DFT-r2SCAN predicts that IrSi (No. 198) has a modulus of elasticity in shear of 95.1 GPa and a modulus of elasticity in tension of 255 GPa.

r²SCAN+U predicts that Nb₃Fe₄KO₁₂ (No. 1) has a mean atomic volume of 12.9 Å³/atom.

r²SCAN+rVV10 predicts that Sr(OH)₂·H₂O (No. 44) has a magnetization M of 0.00 μB/atom.

DFT-r2SCAN predicts that Be₂Os₂U (No. 139) has a mass density of 14.52 g/cc, a crystal binding energy relative to isolated atoms of 6.01 eV per atom and an electronic density of states at the Fermi level N(EF) of 0.798 per eV per atom.

DFT-HSE06 gives MoGaFe₂O₆ (No. 146) a formation enthalpy of -1.75 eV per atom.

HSE06 with spin-orbit coupling gives Bi₂GeTe₄ (No. 166) a decrease in the HSE06 bandgap on including SOC of 1.00 eV.

r²SCAN+U predicts that MoVFeO₇ (No. 31) has a maximum local moment m_max of 3.98 μ_B, a spontaneous magnetization of 0.00 T and a lowest energy among non-FM spin configurations, referenced to FM of -6 meV per magnetic atom. In the lab, MoVFeO7 (P-1) shows an ordered moment of 4 μB (for Fe, at 4 K, by neutron diffraction).

DFT-r2SCAN predicts that Au₃Mn₆Y (No. 123) has a maximum local moment m_max of 4.07 μ_B, a spontaneous magnetization of 0.00 T, a magnitude of the spin polarization at the Fermi level of 0.0 % and a lowest energy among non-FM spin configurations, referenced to FM of -220 meV per magnetic atom.

DFT-r2SCAN predicts that GaZnSc₄ (No. 97) has a maximum local moment m_max of 0.31 μ_B, a spontaneous magnetization of 0.22 T, a magnitude of the spin polarization at the Fermi level of 22 % and a lowest energy among non-FM spin configurations, referenced to FM of 27 meV per magnetic atom.

HSEsol gives Ba₃Ge₇S₁₇ (No. 1) a calculated minimum vertical gap between the valence and conduction bands of 2.76 eV, a mass density of 3.66 g/cc and a ΔE vs. competing phases of 47 meV per atom.

r²SCAN+U predicts that MnCsF₃ (No. 194) has a mean atomic volume of 19.2 Å³/atom.

DFT-r2SCAN gives AlKTe₂ (No. 140) a mass density of 4.08 g/cc, a ΔE vs. competing phases of -68 meV per atom and a crystal binding energy relative to isolated atoms of 3.21 eV per atom.

DFT-HSE06 predicts that B5PSe2S2 (P3m1) has a calculated minimum vertical gap between the valence and conduction bands of 3.57 eV.

DFT-r2SCAN predicts that InMgLu (No. 189) has a mean atomic volume of 24.1 Å³/atom.

DFT-r2SCAN gives NaCsSiO₃ (No. 69) a calculated Eg of 4.27 eV.

DFT-r2SCAN gives AlY₂Ge₂ (No. 71) a mass density of 5.45 g/cc, a ΔE vs. competing phases of 5 meV per atom, a crystal binding energy relative to isolated atoms of 4.74 eV per atom and an electronic density of states at the Fermi level N(EF) of 0.50 per eV per atom.

DFT-r2SCAN gives BaTaNbO6 (P312) a magnetization M of 0.00 μB/atom.

DFT-r2SCAN gives nickeline (NiAs) a formation enthalpy of -0.29 eV per atom. Experimentally, NiAs (P63/mmc) has a formation enthalpy of -72 kJ/mol (hexagonal, 298 K).

DFT-r2SCAN gives Nb₂Cd₃Cs₂S₉ (No. 1) (gap: G0W0, wavelength: 589, thickness: 500) a calculated Kane energy parameter of the lowest vertical band-to-band transition of 0.14 eV.

r²SCAN+rVV10 predicts that NiNa₂F₄ (No. 65) has a formation enthalpy of -2.68 eV per atom.

HSE06+D3 gives Tl7O2F3 (R3m) a calculated minimum vertical gap between the valence and conduction bands of 0.14 eV, a calculated SOC-corrected band gap of 0.05 eV, a mass density of 9.28 g/cc and a ΔE vs. competing phases of 125 meV per atom.

DFT-r2SCAN gives Al₃In₂Li₅S₁₀ (No. 5) a formation enthalpy of -1.33 eV per atom.

DFT-HSE06 predicts that CaHI (P4/nmm) has a calculated minimum vertical gap between the valence and conduction bands of 4.50 eV.

r²SCAN+U predicts that ScMnO₃ (No. 146) has a magnetization M of 0.20 μB/atom.